DFT results

Formula; Symmetry; System; Method; Remark; Result; expt.
B11 TiAg; P4/nmm; (101) facet, 5.4 Å film; r2SCAN; doubtful; density of states within about 0.2 eV of the Fermi level 1.057 states/eV per atom; -
MoCr; -; (010)-oriented slab, about 11 Å thick ({110} on the underlying cubic axes), with Ta for the outermost Cr; rSCAN; -; work function 5.11 eV; -
CoAl3; P-3m1; -; PBEsol; -; "density of states within about 0.4 eV of the Fermi level 0.583 states/eV per atom; spin polarisation near the Fermi level -18.44 %; largest spin moment on one atom 0.531 μB"; -
BaAgSbSe3; P21/m; -; HSE06; doubtful; hole mass (harmonic mean over directions) 0.922 m_e; -
La2AuGa7; P-4m2; -; HSE06; -; density of states within about 0.4 eV of the Fermi level 0.229 states/eV per atom; -
RuIrCu2Al8; P422; neutral Ir monovacancy (V_Ir), 48-atom cell; TM; -; density of states within about 0.4 eV of the Fermi level 0.416 states/eV per atom; -
MgZr2Pt; P4mm; neutral Zr monovacancy (V_Zr) (13-fold site), 32-atom cell, from the pure elements; PET-MAD-S 1.6 (machine-learned potential); -; defect formation energy 3.05 eV; -
SrPd2Sb2; P4/nmm; -; r2SCAN; -; density of states within about 0.2 eV of the Fermi level 0.437 states/eV per atom; -
RuPtNi2Al2; P4mm; (110) facet, 5.9 Å film; HSE06; -; work function 4.90 eV; -
K2TlBr3; Immm; (100) facet, 9.3 Å film; HSE06; -; electron affinity 1.35 eV; -
perovskite yttrium chromite; -; (001) facet, 7.8 Å film; PBEsol+U; not the ground state; net moment 0.60 μB/atom; -
6H-perovskite Ba3CaRu2O9; -; -; r2SCAN; not the ground state; lattice constant a 5.913 Å; a = 5.891, c = 14.571 Å (diffraction)